gadolinium gallium garnet (Gd$_3$Ga$_5$O$_{12}$) by r2SCANh -> calculated energy gap 5.01 eV [experimental value: band gap 5.66 eV (single crystal, spectroscopic ellipsometry and transmittance)]
hexagonal holmium manganite in P6$_3$cm by vdW-DF2 -> bulk modulus 146 GPa
scheelite strontium tungstate in I4$_1$/a by RPBE (remark: of the electrons alone, at long wavelengths) -> index of refraction 1.81, refractive index anisotropy (Δn) 0.00477 [experimental value: refractive index 1.8947 (scheelite, single crystal, at 589.3 nm, in the basal plane, minimum deviation prism)]
cotunnite-type barium hydride by r2SCAN0 -> unit-cell edge length a 6.806 angstrom, unit cell dimension b 4.147 angstrom, c lattice constant 7.867 angstrom [experimental value: a = 6.81, b = 4.168, c = 7.87 Å (powder X-ray diffraction, on the paper's own axes)]
CePt in Cmcm by B3LYP -> spin magnetic moment μ$_S$ on the cerium atom 1.03 Bohr magnetons
Fe$_2$B$_2$O$_5$ (iron pyroborate) in P$\bar{1}$ by PBE+D3 (remark: D3 may have made this false) -> formation enthalpy -1.75 eV/atom
MnBr$_2$ (manganese(II) bromide) in P$\bar{3}$m1 by optB88-vdW -> average volume per atom 26.6 Å³ per atom
orthorhombic iron disilicide by LAK -> total magnetic moment per atom 0.00 μ_B/atom
B3 beryllium telluride by DFT (r2SCAN) -> total (electronic + ionic) dielectric constant 8.1
TlSe-type thallium indium diselenide by revPBE+D3 -> modulus of elasticity in shear (isotropic) 16.7 GPa, E$_{iso}$ 42.1 GPa, ν$_{iso}$ 0.264, C$_{11}$ 47.7 GPa, C$_{12}$ 16.8 GPa, C$_{13}$ 16.6 GPa [experimental value: C11 42.11 GPa (single crystal, ultrasonic pulse-echo overlap), C12 12.59 GPa (single crystal, ultrasonic pulse-echo overlap), C13 8.93 GPa (single crystal, ultrasonic pulse-echo overlap)]
kyawthuite (bismuth antimonate) by PBE0 -> high-frequency dielectric constant ε$_∞$ 4.58
Hg$_2$SO$_4$ (mercurous sulfate) in P2/c by LAK -> unit-cell edge length a 6.421 angstrom, unit cell dimension b 4.442 angstrom, c lattice constant 8.470 angstrom, beta 92.21 degrees [experimental value: a = 6.277, b = 4.429, c = 8.36 Å (single crystal, 295 K, single-crystal X-ray diffraction, on the paper's own axes)]
orthorhombic lithium copper vanadate by PBE+U -> total (electronic + ionic) dielectric constant 18.0 [experimental value: static permittivity 7.4 (single crystal, along a, 2 K, linear background of quasi-static polarisation loops)]
Heusler Rh2CuSn in Fm-3m by PET-MAD (a learned potential that was trained on r2SCAN), at its own relaxed structure and not DFT's -> formation enthalpy -0.38 eV/atom
CrVO4-type indium vanadate, with r2SCAN cell and atomic positions by PBEsol-1/2 -> calculated smallest direct band-gap energy E$_g$,dir 4.27 eV
monoclinic gallium(III) sulfide in Cc by PBEsol, harmonic, on the crystal relaxed again in that (remark: without LO-TO splitting) -> top zone-centre optical mode 393 cm-1 [experimental value: highest zone-centre phonon 411 cm⁻¹ (powder, infrared spectroscopy)]
DyFeO$_3$ (dysprosium orthoferrite) in Pnma by DFT (r2SCAN) -> unit-cell edge length a 5.600 angstrom, unit cell dimension b 7.587 angstrom, c lattice constant 5.256 angstrom [experimental value: a = 5.304, b = 5.598, c = 7.624 Å (orthorhombic perovskite, powder, 300 K, Pbnm setting, x-ray diffraction, on the paper's own axes)]
β-Ag$_8$SnSe$_6$ by rVV10 -> average volume per atom 24.1 Å³ per atom [experimental value: volume 22.80 Å³/atom (diffraction)]
ferruccite (sodium tetrafluoroborate) in Cmcm by revPBE -> unit-cell edge length a 7.163 angstrom, unit cell dimension b 6.643 angstrom, c lattice constant 7.116 angstrom [experimental value: a = 6.842, b = 6.272, c = 6.795 Å (293 K, synchrotron powder XRD, on the paper's own axes)]
orthorhombic cesium lead bromide in Pnma by r2SCAN+D3 -> total (electronic + ionic) dielectric constant 18.4 [experimental value: static permittivity 20.5 (MHz dielectric measurement)]
beta-cadmium tellurite by HSE06, corrected for spin-orbit coupling -> formation enthalpy -1.07 eV/atom [experimental value: CdTeO3 (amorphous): formation enthalpy -618 kJ/mol]
BaLa$_2$In$_2$S$_7$ in Pbam by r2SCAN0 -> unit-cell edge length a 11.662 angstrom, unit cell dimension b 12.480 angstrom, c lattice constant 4.074 angstrom
Cs$_2$SO$_4$ (cesium sulfate) in Pnma by B3LYP -> average volume per atom 21.7 Å³ per atom [experimental value: volume 20.13 Å³/atom (diffraction)]
Mn3O4 in I41/amd, on the r2SCAN+U structure by r2SCANh -> calculated energy gap 2.18 eV
half-Heusler GdPdBi by r2SCANh -> bulk modulus 86 GPa
CsGdHgSe$_3$ in Cmcm, geometry: r2SCAN-rVV10 by r2SCAN0 -> calculated energy gap 3.23 eV [experimental value: band gap 2.53 eV (orthorhombic, single crystal, (001) face)]
defect chalcopyrite mercury indium selenide, geometry: r2SCAN-rVV10 by hybrid DFT (HSE06) -> calculated energy gap 1.42 eV [experimental value: band gap 1.45 eV]
rock-salt samarium monosulfide, valence configuration includes 4f by r2SCANh -> total magnetic moment per atom 3.00 μ_B/atom
YbTe (ytterbium telluride) in Fm$\bar{3}$m by SCAN -> average volume per atom 30.3 Å³ per atom [experimental value: volume 32.31 Å³/atom (diffraction)]
zinc-blende indium phosphide in F$\bar{4}$3m by PET-MAD, harmonic, on a structure that the potential relaxed and DFT didn't -> TO phonon frequency at Γ 292 cm-1 [experimental value: zone-centre TO phonon 304 cm⁻¹ (300 K, Raman)]
Y$_2$Fe$_{14}$B in P4$_2$/mnm by r2SCAN+D4 -> unit-cell edge length a 8.709 angstrom, c lattice constant 11.954 angstrom [experimental value: a = 8.757, c = 12.026 Å (tetragonal)]
chalcopyrite AgInS2 in I-42d by DFT (PBEsol) -> average volume per atom 23.9 Å³ per atom [experimental value: volume 24.16 Å³/atom (diffraction)]